Computed values

We ran DFT (PBEsol) on the (11-20) surface of Zn3S2Se (P3m1) (7.7 Å film) and found that its VBM depth below vacuum is 5.92 eV.

When the (10-11) facet of CaAl2Si2-type BaCd2As2 (#164) (3.5 Å thick film) is calculated with HSE06 hybrid DFT, the VBM depth below vacuum is 4.25 eV.

When a Nb dopant on a W site in a sheet of Cu2WP2Cl2 (substitution level 1/4) is calculated with HSE06 hybrid DFT (remark: doubtful), the VBM depth below vacuum is 5.03 eV.

When the (110) facet of GaSb (8.6 Å thick film) is calculated with DFT (PBEsol), the VBM depth below vacuum is 4.56 eV. When the (110) surface of GaSb (F-43m) is measured, the ionisation energy is 4.91 eV ((110) face).

We ran DFT (PBE) on the (010) surface of GaAlN2 (Cm) (7.9 Å film) and found that its VBM depth below vacuum is 5.70 eV.

When a two-dimensional structure of rhombohedral B4N3P (#166) (1L nanosheet) is calculated with HSE06@PBE (remark: doubtful), the VBM depth below vacuum is 6.59 eV.

When a two-dimensional structure of rhombohedral InGaSe2 (#160) (2 monolayers) is calculated with PBEsol+D3 (remark: doubtful), the VBM depth below vacuum is 5.17 eV.

When the (110) surface of chalcopyrite CuAlSe2 (I-42d) (7.9 Å film) is calculated with DFT (PBEsol), the VBM depth below vacuum is 5.38 eV.

We ran DFT (PBE) on the (100) facet of MnP-type VS (5.8 Å thick film) and found that its VBM depth below vacuum is 4.96 eV.

When a sheet of Zr2Se3S (Cm) (1 layer) is calculated with PBE+D3(BJ), the VBM depth below vacuum is 5.66 eV.

We ran DFT (PBEsol) on a (101) film of TiO2 (about 10 Å thick, with Se for the outermost O) and found that its VBM depth below vacuum is 6.37 eV.

When the (11-20) facet of rhombohedral Al4C3 (#166) (5.0 Å thick film) is calculated with r2SCAN meta-GGA, the VBM depth below vacuum is 4.73 eV.